Formula	Symmetry	Case	observed	Functional	Remark	Result
VFeSb	P63/mmc	+1.5% uniaxial strain along [1-100]	-	DFT (PBEsol)	-	lattice constant a 4.377 Å; lattice constant c 5.187 Å; density 8.928 g/cm³; mean distance to the nearest neighbour 2.536 Å; shortest distance from Sb to its first shell of neighbours 2.507 Å; longest distance from Sb to its first shell of neighbours 2.845 Å
WAu5	Cmmm	-	-	DFT (r2SCAN)	-	lattice constant a 4.341 Å; lattice constant b 11.94 Å; lattice constant c 3.986 Å; density 18.78 g/cm³; mean distance to the nearest neighbour 2.782 Å
monoclinic Ti6Al3C2N	Cm	biaxially strained by +1.2% in the (010) plane	-	DFT (r2SCAN)	-	lattice constant a 5.304 Å; lattice constant b 9.033 Å; lattice constant c 7.157 Å; density 4.060 g/cm³; mean distance to the nearest neighbour 2.288 Å; shortest distance from C to its first shell of neighbours 2.092 Å
monoclinic Al2In2PAs3	C2/m	biaxially strained by +2.4% in the (001) plane	-	DFT (PBEsol)	-	lattice constant a 13.11 Å; lattice constant b 3.897 Å; lattice constant c 6.449 Å; density 5.512 g/cm³; mean distance to the nearest neighbour 2.646 Å; shortest distance from As to its first shell of neighbours 2.677 Å
tetragonal ScAl2N3	I-4m2	pressurized to 10 GPa	-	DFT (r2SCAN)	-	lattice constant a 3.148 Å; lattice constant c 13.49 Å; density 3.501 g/cm³; mean distance to the nearest neighbour 1.910 Å; shortest distance from Sc to its first shell of neighbours 2.044 Å; longest distance from Sc to its first shell of neighbours 2.044 Å
rhombohedral In5AlN6	R3	-	-	DFT (r2SCAN)	-	lattice constant a 6.009 Å; lattice constant c 16.79 Å; density 6.502 g/cm³; mean distance to the nearest neighbour 2.043 Å
NaCl-type InTe	-	-	a = 6.16 Å (diffraction); InTe (I4/mcm): density = 6.29 g/cm³ (298 K)	DFT (r2SCAN)	-	lattice constant a 6.229 Å; density 6.663 g/cm³; mean distance to the nearest neighbour 3.114 Å; shortest distance from In to its first shell of neighbours 3.114 Å; longest distance from In to its first shell of neighbours 3.114 Å
Nb2Mo4IrAl	Pm	-	-	DFT (r2SCAN)	-	lattice constant a 5.008 Å; lattice constant b 5.018 Å; lattice constant c 5.052 Å; density 10.32 g/cm³; mean distance to the nearest neighbour 2.577 Å; β of the conventional cell 90.34 °
BaBi2O4	C2/m	at 3 GPa	-	r2SCAN+D3(BJ)	-	lattice constant a 19.14 Å; lattice constant b 4.383 Å; lattice constant c 5.856 Å; density 8.374 g/cm³; mean distance to the nearest neighbour 2.144 Å; shortest distance from Bi to its first shell of neighbours 2.016 Å
rhombohedral Cd3Mg2Se5	R3m	-	-	hybrid DFT (HSE06)	-	lattice constant a 4.294 Å; lattice constant c 52.51 Å; density 4.638 g/cm³; mean distance to the nearest neighbour 2.615 Å; shortest distance from Mg to its first shell of neighbours 2.576 Å; longest distance from Mg to its first shell of neighbours 2.605 Å
Co2RuSi2	I4/mmm	+1% biaxial strain in the (001) plane	-	DFT (r2SCAN)	-	lattice constant a 3.516 Å; lattice constant c 9.879 Å; density 7.482 g/cm³; mean distance to the nearest neighbour 2.306 Å; shortest distance from Co to its first shell of neighbours 2.197 Å; longest distance from Co to its first shell of neighbours 2.486 Å
SnSi2	Imma	at 2 GPa	-	DFT (r2SCAN)	-	lattice constant a 4.016 Å; lattice constant b 12.24 Å; lattice constant c 5.777 Å; density 4.090 g/cm³; mean distance to the nearest neighbour 2.416 Å; shortest distance from Sn to its first shell of neighbours 2.574 Å
NbTi3C2Si2	Pmm2	-	-	DFT (r2SCAN)	-	lattice constant a 2.998 Å; lattice constant b 5.684 Å; lattice constant c 6.491 Å; density 4.755 g/cm³; mean distance to the nearest neighbour 2.277 Å
rhombohedral In3Al2Sb2As3	R3m	uniaxially strained by -2% along [1-100]	-	DFT (r2SCAN)	-	lattice constant a 4.275 Å; lattice constant c 53.34 Å; density 5.045 g/cm³; mean distance to the nearest neighbour 2.584 Å; shortest distance from Sb to its first shell of neighbours 2.639 Å; longest distance from Sb to its first shell of neighbours 2.832 Å
monoclinic Na2SnO3	C2/c	-	-	DFT (r2SCAN)	-	lattice constant a 10.03 Å; lattice constant b 6.811 Å; lattice constant c 5.749 Å; density 4.034 g/cm³; mean distance to the nearest neighbour 2.079 Å; β of the conventional cell 117.0 °
rhombohedral InFeB2O6	R-3	uniaxially strained by -1% along [11-20]	-	hybrid DFT (HSE06)	not the ground state	lattice constant a 4.727 Å; lattice constant c 15.10 Å; density 4.947 g/cm³; mean distance to the nearest neighbour 1.516 Å; shortest distance from B to its first shell of neighbours 1.371 Å; longest distance from B to its first shell of neighbours 1.373 Å